First-principles data

ordered Rh₅Sn₀.₅Ge₂.₅ (space group Pm) by DFT (r2SCAN) -> average DOS within approximately ±0.4 eV of the Fermi level 0.514 states/eV per atom
Nb₂CoAl₄ (space group Cm), magnetic moments reversed on every other (010) plane by HSEsol -> average DOS within approximately ±0.4 eV of the Fermi level 0.246 states/eV per atom, highest spin moment of any atom 1.812 μB
Pd₈Ni₃Pt (space group P1), under uniaxial strain of -0.8% in the [100] direction by hybrid DFT (HSE06) -> average DOS within approximately ±0.4 eV of the Fermi level 0.396 states/eV per atom, spin polarization ratio near the Fermi energy -36.95 %, highest spin moment of any atom 1.467 μB
La₃Ni₂C₆ (space group I4/mmm) by DFT-LDA -> average DOS within approximately ±0.4 eV of the Fermi level 0.728 states/eV per atom
CoNiV₂Sb₄ (space group P3̄1m) by GAM -> average DOS within approximately ±0.4 eV of the Fermi level 0.788 states/eV per atom
Pt₅Al₆ (space group Immm), fixed Ni₅Al₆ cell by DFT (PBEsol) (remark: doubtful: the average over energy may be far from the value at the Fermi level itself, and can even change the other way) -> average DOS within approximately ±0.4 eV of the Fermi level 0.299 states/eV per atom
HfFe₆Ge₆ (space group P6/mmm), (101̄0) plane strained biaxially by -2.4%, remaining dimensions unchanged by DFT (PBEsol) -> average DOS within approximately ±0.4 eV of the Fermi level 0.920 states/eV per atom, spin polarization ratio near the Fermi energy -44.46 %, highest spin moment of any atom 1.253 μB, half-trace of the in-plane stress tensor (compression negative) -12.07 GPa [experiment: unstrained HfFe6Ge6 (P6/mmm): ordered moment 1.9 μB (for Fe, powder neutron diffraction at low temperature)]
Fe₂Ni₉Si (space group P4/mmm) by DFT (PBEsol) -> average DOS within approximately ±0.4 eV of the Fermi level 0.834 states/eV per atom, spin polarization ratio near the Fermi energy -40.77 %, VRH shear modulus G 105.7 GPa, Hill-averaged Young's modulus 274.5 GPa, elastic stiffness coefficient c11 318.1 GPa, elastic stiffness coefficient c12 184.1 GPa